24R-SiC in R3m, +1.5% axial strain in the [0001] direction | DFT (LDA) | strain averaged over the two transverse directions -0.133 %
Bi$_2$S$_3$ in R$\bar{3}$m | DFT-r2SCAN | V/N 24.5 Å³/atom; vs expt.: Bi2S3 (Pnma): volume 25.36 Å³/atom (diffraction)
VZr$_2$NbSi$_4$ in Pmmm | DFT-PBE | lowest zone-center optical phonon frequency (negative if imaginary) -74.63 cm⁻¹
Cs$_2$MnS$_2$ in Ibam | DFT-r2SCAN | V/N 33.5 Å³/atom; vs expt.: volume 33.54 Å³/atom (diffraction)
demicheleite-(Cl) (BiSCl) in Pnma, at 6 GPa | DFT-HSE06 | calculated lowest direct bandgap 2.431 eV; vs expt.: BiSCl (Pnma) at ambient pressure: band gap 1.9 eV (powder)
ordered Mg$_{0.5}$Zn$_{0.5}$O in Pmn2$_1$, ε$_{biax}$ = +1% in the (001) plane | rigid-ion Morse (force field) | strain energy per atom 0.456 meV/atom | mean biaxial stress (tension positive) 0.575 GPa
Ca$_2$BiTaO$_6$ in P4/mmm, in the unit cell of Sr$_2$BiTaO$_6$ | DFT-PBE | N(E) within ~0.2 eV of E$_F$ 0.090 states/eV per atom
MoSeTe in P3m1, P3m1 chemical order, 14% hetero-pairs | rev-vdW-DF2 | V/N 23.0 Å³/atom
TlCl in Fm$\bar{3}$m | DFT (LDA) | VRH shear modulus G 8.94 GPa | E$_{VRH}$ 24.37 GPa | C$_{11}$ 68.11 GPa | C$_{12}$ 10.50 GPa | C$_{44}$ 2.94 GPa; vs expt.: TlCl (Pm-3m): shear modulus 9.3 GPa, Young's modulus 25 GPa
ZrNbC$_2$ in R$\bar{3}$m | DFT-PBE (remark: doubtful) | c lattice constant 15.92 angstrom
ordered InAs$_{0.6}$Sb$_{0.4}$ in I$\bar{4}$m2 | DFT-PBEsol | a-axis lattice constant 4.441 angstrom | c lattice constant 31.16 angstrom | density 5.634 g/cm^3 | average nearest-neighbour interatomic distance 2.701 angstrom | minimum first-shell distance around Sb 2.789 angstrom | d$_{max}$ from Sb to its first coordination shell 2.791 angstrom
fluorite-type SrCl2 in Fm-3m | PET-OMat-S (machine-learned potential) | V/N 29.1 Å³/atom; vs expt.: volume 28.23 Å³/atom (diffraction)